Simulation summary

At the BLYP+D3 level, monoclinic La$_{3}$HF$_{2}$Cl$_{6}$ (Cm, monoclinic) shows an energy of mixing from LaHCl2 and LaFCl2 in the R3m structure of -0.587 meV/atom.

At the OFR2 level, orthorhombic ordered AlAs$_{0.25}$Sb$_{0.75}$ (Pmm2, orthorhombic) shows a formation energy of -0.28 eV/atom.

At the PBEsol level, rhombohedral Ba$_{2}$AuO$_{2}$I (R$\bar{3}$m, rhombohedral) shows a shear modulus (Hill average) of 13.72 GPa, a Young's modulus (Hill average) of 37.19 GPa, an elastic constant C11 of 67.06 GPa, an elastic constant C12 of 38.01 GPa and an elastic constant C13 of 28.17 GPa.

At the PBEsol level, triclinic CdAl$_{2}$SeTe$_{3}$ (P1, triclinic) (on the lattice of ZnAl2SeTe3) shows a mean distance to the nearest neighbour of 2.520 Å and a mean distance from the Cd site to its 4 nearest neighbours of 2.731 Å.

At the LDA level, InGaAl2N4 (C2/m) (at 12 GPa) shows a calculated band gap of 2.26 eV.

According to LDA, PtCoO$_{2}$ delafossite (at 10 GPa) has a calculated band gap of 0.00 eV. When PtCoO2 (delafossite 3R, R-3m) at ambient pressure is measured, the band gap is 0 eV (metallic, no gap).

According to HSE06, Rh4AgLi (Pmmm) has a volume of 13.9 Å³/atom.

According to PBEsol, rhombohedral TiSiC$_{2}$ (R3m, rhombohedral) has a formation energy of -0.09 eV/atom.

At the r2SCAN+D3(BJ) level, CsNaIn2O2 (Cm) shows an electron effective mass of 0.47 m_e.

According to HSE06, trigonal YTiAu$_{2}$Ge$_{2}$ (P3m1, trigonal) (remark: doubtful: it includes the strain energy of another functional's geometry) has a formation energy of -0.64 eV/atom.

According to PBEsol, orthorhombic AlRuGa (Pmmm, orthorhombic) has a lowest optical phonon at the zone centre (negative if imaginary) of 150.4 cm⁻¹, an electron-phonon coupling constant λ of 0.353 and an electrons' mean free path at 300 K of 12.91 nm.

According to r²SCAN, rhombohedral ordered Sn$_{0.1}$Si$_{0.9}$ (R3m, rhombohedral) (on the lattice of GeSi9) has a mean distance to the nearest neighbour of 2.333 Å and a mean distance from the Sn site to its 4 nearest neighbours of 2.483 Å.

At the HSE06 level, orthorhombic Sc$_{4}$AgAl$_{3}$ (Pmmm, orthorhombic) shows a lowest optical phonon at the zone centre (negative if imaginary) of 21.81 cm⁻¹.

At the PBEsol level, monoclinic Sc$_{2}$InTe$_{2}$S$_{2}$ (C2/m, monoclinic) shows a mean distance from Sc to its 6 nearest neighbours of 2.728 Å and a mean distance from In to its 6 nearest neighbours of 3.049 Å.

At the r²SCAN level, hexagonal gallium sesquisulfide (P6$_{1}$, hexagonal) (+2% biaxial strain in the (0001) plane) shows a lattice constant a of 6.607 Å, a lattice constant c of 18.02 Å, a density of 3.447 g/cm³, a longest distance from Ga to its first shell of neighbours of 2.351 Å and a strain normal to the (0001) plane of -0.695 %. Measurements on unstrained Ga2S3 (Cc) find a density of 3.75 g/cm³. Measurements on unstrained Ga2S3 (P61) find a = 6.385, c = 18.04 Å (diffraction structure determination).

According to HSE06, orthorhombic Al$_{2}$AsSbO$_{8}$ (Cmmm, orthorhombic) has a calculated smallest direct gap of 3.799 eV.

At the PBEsol level, Pb2BO3Br (P321) (remark: without LO-TO splitting) shows a highest zone-center phonon of 1200 cm-1.

At the PBEsol level, orthorhombic TaMo$_{5}$ (Cmmm, orthorhombic) (at 5 GPa) shows a calculated band gap of 0.00 eV.

According to BLYP, tetragonal Rh$_{3}$Pd (I4/mmm, tetragonal) has a calculated band gap of 0.00 eV.

At the PET-OMAD-S (machine-learned potential) level, MoV2B6 (P6/mmm) shows an elastic constant C44 of 203.7 GPa, a Poisson's ratio (Hill average) of 0.212, a longitudinal speed of sound in a polycrystal of 9.164 km/s, a transverse speed of sound in a polycrystal of 5.542 km/s and an elastic Debye temperature of 912.8 K.

According to PBEsol, VWRhAu (Pmmm) (remark: without LO-TO splitting) has a highest zone-center phonon of 241 cm-1.

At the r²SCAN level, tetragonal MgYScPt$_{2}$ (I$\bar{4}$m2, tetragonal) (+1.5% biaxial strain in the (001) plane) (remark: without LO-TO splitting) shows a highest zone-center phonon of 333 cm-1.

At the HSE12 level, rhombohedral CaY$_{2}$TiO$_{6}$ (R3, rhombohedral) shows a calculated band gap of 5.86 eV.

According to HSE06, tetragonal La$_{2}$FeAlO$_{6}$ (I4/m, tetragonal) (+1.5% biaxial strain in the (001) plane) (remark: not the ground state) has a lattice constant a of 5.511 Å, a lattice constant c of 7.674 Å, a density of 6.505 g/cm³, a mean distance to the nearest neighbour of 2.028 Å, a shortest distance from Fe to its first shell of neighbours of 1.964 Å and a longest distance from Fe to its first shell of neighbours of 2.034 Å.